First-principles data

crystal & symmetry & case & theory & result & experiment \\
\hline
low-temperature phase MnBi & P63/mmc & - & r2SCAN+rVV10 & net moment 1.95 μB/atom & saturation moment per atom 1.92 μB (NiAs type, low-temperature phase) \\
C$_{4}$H$_{10}$O$_{3}$Se$_{3}$ & P1 & - & r2SCAN+D4 & calculated band gap 3.07 eV & - \\
TlLi$_{2}$BO$_{3}$ & P-1 & - & r2SCAN & volume 13.7 Å³/atom & - \\
CuSrSF & P4/nmm & gap: HSE06, wavelength: 589, thickness: 500 & r2SCAN+rVV10 with independent particles and HSE06's gap & electronic permittivity by independent particles 4.89 & - \\
U$_{5}$Co$_{2}$Ge$_{2}$N$_{8}$ & I4/mmm & - & PBE & net moment 0.17 μB/atom & - \\
RhSiP & Pmn21 & - & r2SCAN & bulk modulus 176 GPa & - \\
Bi$_{3}$LiO$_{4}$I$_{2}$ & Cmcm & - & r2SCAN+D4 & calculated band gap 2.30 eV & - \\
diamond cubic Sn & - & - & HSE06 & calculated band gap 0.00 eV & band gap 0.0 eV (α (gray tin), zero-gap) \\
AuFeTl$_{2}$Cl$_{6}$ & I4/mmm & - & r2SCAN+U+rVV10 & largest atomic moment 3.87 μB; magnetisation 0.00 T; lead of parallel spins over the best other order -149 meV per magnetic atom & - \\
CdHgSiTe$_{4}$ & I-4 & - & HSE06 & calculated band gap 1.69 eV & - \\
Co2H & P-3m1 & transition: Curie & r2SCAN linear response & mean-field Curie temperature by linear response 2424 K; Curie-Weiss temperature by linear response 2424 K; magnon bandwidth by linear response 1176 meV; spin-wave stiffness by linear response 700 meV Å² & - \\
cobaltkieserite (CoSO$_{4}$·H$_{2}$O) & - & - & r2SCAN+U+rVV10 & largest atomic moment 2.63 μB; magnetisation 0.00 T; lead of parallel spins over the best other order -6 meV per magnetic atom & - \\
KCo3Ru4O12 & Im-3 & - & r2SCAN & density 6.60 g/cm³; energy above competing phases 53 meV/atom; cohesive energy 4.96 eV/atom; states at Fermi level 0.20 per eV per atom & - \\
Lu$_{2}$Ca$_{3}$Ge$_{3}$ & P6$_{3}$/mcm & - & r2SCAN & density 5.56 g/cm³; energy above competing phases 61 meV/atom; cohesive energy 4.07 eV/atom; states at Fermi level 0.15 per eV per atom & - \\
SnAl$_{2}$Pt$_{2}$ & P6$_{3}$/mmc & - & r2SCAN & density 10.16 g/cm³; energy above competing phases 51 meV/atom; cohesive energy 5.21 eV/atom; states at Fermi level 0.31 per eV per atom & - \\
WCsOF$_{5}$ & P1 & - & HSE06+D3 & calculated least direct gap 6.16 eV; density 4.90 g/cm³ & - \\
Ti$_{3}$LiN & Pm-3m & - & PBE & volume 14.2 Å³/atom & - \\
AlZr$_{2}$N & P6$_{3}$/mmc & compare: mixture & PBEsol & band gap in PBEsol 0.00 eV & - \\
defect pyrochlore TaCsTeO$_{6}$ & Imma & - & r2SCAN & density 6.49 g/cm³; cohesive energy 5.28 eV/atom & - \\
hexagonal K3Bi & P63/mmc & - & HSE06 & calculated band gap 0.49 eV & - \\
TaLi$_{3}$O$_{4}$ & P4/mmm & - & r2SCAN & volume 11.0 Å³/atom & TaLi3O4 (C2/c): volume 9.43 Å³/atom (293 K, diffraction) \\
CaB$_{2}$C$_{4}$ & Amm2 & - & r2SCAN & density 2.43 g/cm³; cohesive energy 6.58 eV/atom; states at Fermi level 0.14 per eV per atom & - \\
KCrO2 & R-3m & - & r2SCAN+rVV10 & density 4.33 g/cm³; cohesive energy 4.80 eV/atom & - \\
BaSrAg2 & P4/nmm & - & r2SCAN+rVV10 & net moment 0.00 μB/atom & - \\